Crystal & Space group & Case & Theory & Cell volume per atom [Å³ per atom] & experimental value \\
\hline
PbSi7 & R3m & - & r2SCAN meta-GGA & 22.2 & - \\
2H-SiC & P6$_3$mc, #186 & at 15 GPa & optB88-vdW & 10.1 & SiC (P63mc) at ambient pressure: volume = 10.34 Å³/atom (diffraction) \\
Cu$_2$TaNbO$_6$ & R3, #146 & - & MACE-MPA-0 (machine-learned potential) & 11.5 & - \\
Ta$_2$NbCrN$_4$ & P3m1, #156 & (11-20) plane strained biaxially by -1.5% & DFT (PBE) & 12.3 & - \\
W$_3$MoS$_3$Se$_5$ & Cm, #8 & (100) plane strained biaxially by +0.8% & PET-OMAD-S+D3(BJ) (machine-learned potential) & 18.1 & - \\
NbWMo$_2$S$_8$ & P-6m2, #187 & at 1.5 GPa & DFT-LDA & 16.8 & - \\
ZrMoSe4 & P2/m & - & rev-vdW-DF2 & 22.0 & - \\
CoNi4Si10 & I4/m & at 5 GPa & r2SCAN meta-GGA & 12.4 & - \\
m-ZrO$_2$ & - & - & rigid-ion Morse (force field) & 11.8 & volume = 11.73 Å³/atom (298 K, diffraction) \\
SrGdCu$_{10}$ & P6/mmm, #191 & - & SevenNet-0 (machine-learned potential) & 15.6 & - \\
Ni$_4$GeSn & P-6m2, #187 & at 7.5 GPa & PET-MAD-S 1.6 (machine-learned potential) & 12.1 & - \\
zincblende ZnTe & - & - & PET-OMAD-S (machine-learned potential) & 28.0 & volume = 28.08 Å³/atom (diffraction) \\